Crystal & Symmetry & Case & Functional & Remark & Result & measured \\
\hline
Ga$_{5}$AlN$_{6}$ & #157 & - & DFT-PBE & - & lattice constant a 5.547 Å; cell length c 5.211 Å; crystallographic density D$_{x}$ 5.497 g cm⁻³; mean distance to the closest neighbouring atom 1.940 Å & - \\
β-Ge3N4 & P63/m & started as P63 & HSE06@PBE & - & calculated energy band gap 3.6 eV & - \\
Tl$_{3}$SbTe$_{3}$ & #160 & - & PET-MAD-S 1.6 (machine-learned potential) & - & elastic stiffness constant C$_{44}$ 5.54 GPa; isotropic Poisson ratio (VRH) 0.353; longitudinal wave velocity of the polycrystalline aggregate 1.774 km/s; S-wave velocity of the polycrystalline material 0.846 km/s; elastic Debye temperature θ$_{D}$ 84.87 K & - \\
ordered Ca$_{0.5}$Sr$_{0.5}$TiO$_{3}$ & #25 & uniaxial strain ∥ [100]: +2.25% & DFT-PBE & - & longest Ca–X distance (X = first-shell neighbor) 2.454 Å; strain averaged over the two transverse directions -0.909 % & - \\
rock-salt VN & Fm-3m & - & DFT-PBEsol & without LO-TO splitting & ω$_{max}$(Γ) 391 cm-1 & - \\
MnNbAs$_{2}$ & #164 & -1% (0001) biaxial strain & DFT-r2SCAN & - & net magnetization 0.7 μB/atom & - \\
Ga$_{2}$SeTe$_{2}$ & - & two-dimensional structure & DFT-HSE06 & doubtful: this k-mesh is coarse for a metal & work function 5.5 eV & - \\
TaO2F & P4/mmm & +1.5% uniaxial strain along [110] & DFT-PBEsol & - & E$_{strain}$ 2.113 meV/atom; axial stress under uniaxial loading (tensile positive) 3.156 GPa & - \\
Ruddlesden–Popper Sr$_{2}$FeO$_{3}$F & - & ferromagnetic (001) sheets with alternating magnetization & DFT-PBEsol & doubtful & D(E) averaged from about 0.4 eV below to about 0.4 eV above E$_{F}$ 0.314 states/eV per atom & - \\
Co$_{4}$HfNbSi$_{4}$ & #65 & +0.8% (010) biaxial strain & DFT-PBE & - & lattice constant a 5.252 Å; cell length b 9.648 Å; cell length c 5.253 Å; crystallographic density D$_{x}$ 7.729 g cm⁻³; mean distance to the closest neighbouring atom 2.364 Å; min. Hf–1NN distance 2.870 Å & - \\
Sr$_{2}$CuWS$_{6}$ & #225 & - & PET-OMAD-S (machine-learned potential) & - & bulk modulus B$_{0}$ 78 GPa & - \\
AuLi & #194 & - & DFT-r2SCAN & - & V/N 18 Å^3/atom & - \\
cubic BaTiO$_{3}$ & - & shear strain of +5.4% between the [001] and [110] directions & CHGNet 0.3.0 (machine-learned potential) & - & E$_{strain}$ 11.31 meV/atom; shearing stress 5.140 GPa & - \\
BiSbO$_{4}$ & #65 & - & rev-vdW-DF2 & - & electron effective mass 0.37 m0 & - \\
ordered Cd$_{0.5}$Zn$_{0.5}$PS$_{3}$ & #5 & (001) in-plane biaxial strain of +2%, no out-of-plane cell relaxation & PBE+D3(BJ) & - & E$_{strain}$ 6.453 meV/atom; average in-plane normal stress (+ tensile, − compressive) 2.618 GPa & - \\
AgP$_{2}$VSe$_{6}$ & #5 & - & RPBE & - & net magnetization 0.2 μB/atom & saturation moment per atom = 0.15 μB (isothermal magnetization) \\